Calculated properties

InKO2 (space group P6_3/mmc, hexagonal) by r2SCAN => calculated band gap 2.84 eV
Ruddlesden-Popper ZrBa2O4 (space group I4/mmm, tetragonal), -4.5% (001) biaxial strain by mBJ => calculated band gap 4.39 eV
cubic ZnKF3, -1.5% (001) biaxial strain by HLE17 => calculated band gap 6.30 eV
Ni2B (space group I4/mcm, tetragonal), +2% (001) biaxial strain, out-of-plane dimension fixed by LAK => calculated band gap 0.00 eV; vs measured: unstrained Ni2B (I4/mcm): band gap 0 eV (metallic, no gap)
GaAl2N3 (space group I-4m2), at 6 GPa by mTASK => calculated band gap 4.69 eV; vs measured: GaAl2N3 (alloy, P63mc): band gap 4.87 eV (film, optical transmittance and reflectance)
CrTiZr2Hf4N4 (space group Imm2, orthorhombic) by HSE06 => calculated band gap 0.00 eV
ZnSiSbAs (space group I212121) by HSE06 => calculated band gap 1.05 eV
AlGa2P2Sb (space group Cm, monoclinic), same cell size and shape as Ga2AlP2As by HSE06 => calculated band gap 1.28 eV
GaNaH4 (space group F-43m, cubic) by PBEsol+D3(BJ) => calculated band gap 4.05 eV
Na3P (space group P6/mmm) by TASK => calculated band gap 1.59 eV
Fe2CoB2 (space group P2/m) by HSE06 => calculated band gap 0.00 eV
zincblende ZnTe, shear strain of +1.5% between the [001] and [110] directions by r2SCAN => calculated band gap 1.74 eV; vs measured: unstrained ZnTe (F-43m): band gap 2.26 eV (298 K)
MoV2N3 (space group R32, rhombohedral) by PBEsol+DMFT => calculated band gap 0.00 eV
SnSTe (space group I2_12_12_1, orthorhombic), under uniaxial strain of -3% in the [100] direction, other dimensions fixed by DD-RSH-CAM+SOC => calculated band gap 2.05 eV
Al4Ag (space group R-3m, rhombohedral), +1% [11-20] uniaxial strain by r2SCAN => calculated band gap 0.00 eV
face-centered cubic Pd, -1.5% (111) biaxial strain by rMS-RPBEl => calculated band gap 0.00 eV; vs measured: unstrained Pd (Fm-3m): band gap 0 eV (a metal, no gap)
ordered Sn0.25Ge0.75O2 (space group Cmmm, orthorhombic) by HSE06 => calculated band gap 3.22 eV
AlInHfY (space group P4mm, tetragonal) by HSE06 => calculated band gap 0.00 eV
Zn2CuLi (space group Immm, orthorhombic) by r2SCAN => calculated band gap 0.00 eV
Ir3Cu (space group Cmmm, orthorhombic), under uniaxial strain of +2.4% in the [100] direction, other dimensions fixed by HSE06 => calculated band gap 0.00 eV
Mg5Sc3 (space group I4/mmm) by HSE06 => calculated band gap 0.00 eV
In2CuLiTe4 (space group I-42m, tetragonal) by TASK => calculated band gap 1.08 eV
CuAl2AsSe2 (space group I-4m2) by GW (G₀W₀@r2SCAN) => calculated band gap 1.54 eV
Ni4Sr3BaSi4 (space group I4mm, tetragonal), under 2 GPa pressure by PBEsol => calculated band gap 0.00 eV
4H-ZnS (space group P6_3mc, hexagonal), under 5 GPa pressure by BLYP+D3 => calculated band gap 2.77 eV; vs measured: ZnS (4H, P63mc) at ambient pressure: band gap 3.85 eV
Ga2In2PAs3 (space group R3m, rhombohedral) by HSE06 => calculated band gap 0.58 eV
ordered Mg0.5Zn0.5S (space group Pmn2_1, orthorhombic) by RS-DDH => calculated band gap 4.34 eV
Y2LaNC2 (space group P-3m1, trigonal), -2% (0001) biaxial strain by HSE06 => calculated band gap 0.00 eV
GaNi2Mg (space group P6_3/mmc, hexagonal) by r2SCAN => calculated band gap 0.00 eV
GaCu2BS4 (space group I-4, tetragonal) by DD-r2SCANH => calculated band gap 3.14 eV
scheelite-type W2BiNaO8 (space group I-4, tetragonal) by PBEsol => calculated band gap 2.99 eV; vs measured: W2BiNaO8 (alloy, I41/a): band gap 3.6 eV (10 K, optical transmission)
Au3Nb (space group P6_3/mmc, hexagonal) by PBEsol => calculated band gap 0.00 eV